Sc3AsS (P21/m)
functional: r2SCAN
energy of formation: -1.50 eV/atom

Sr3LiAu2Sn3 (R32, No. 155)
functional: PET-OMAD-S (machine-learned potential)
volume: 26.2 Å³/atom

HfTiCu3(1 0 0) slab (P4/nmm, No. 129), 9.5 Å film
functional: PBEsol
density of states within about 0.2 eV of the Fermi level: 0.711 states/eV per atom

Pt2SbSe3 (P-3, No. 147), In on the Sb site (InSb), 1 in 6
functional: r2SCAN
lattice constant a: 7.647 Å
lattice constant c: 5.111 Å
mean distance from the doped site to its 6 nearest neighbours: 2.916 Å
change in volume per atom: 0.328 %

3R-tantalum disulphide
functional: r2SCAN+D3(BJ)
lattice constant a: 3.321 Å
lattice constant c: 18.30 Å
density: 6.985 g/cm³
mean distance to the nearest neighbour: 2.466 Å
mean distance from Ta to its 6 nearest neighbours: 2.467 Å
lab value: a = 3.32, c = 17.94 Å (3-layer polytype, powder X-ray diffraction); TaS2 (phase not stated): density 6.86 g/cm³

TiPd7 (I4/mmm, No. 139)
functional: N12
remark: doubtful
density of states within about 0.4 eV of the Fermi level: 0.845 states/eV per atom

W7Co6 (R-3m), (10-11) surface, 12.2 Å film
functional: r2SCAN+rVV10
work function: 4.71 eV

Sb4In2SeS7Cl2 (P1, No. 1)
functional: HSE06
calculated band gap: 1.78 eV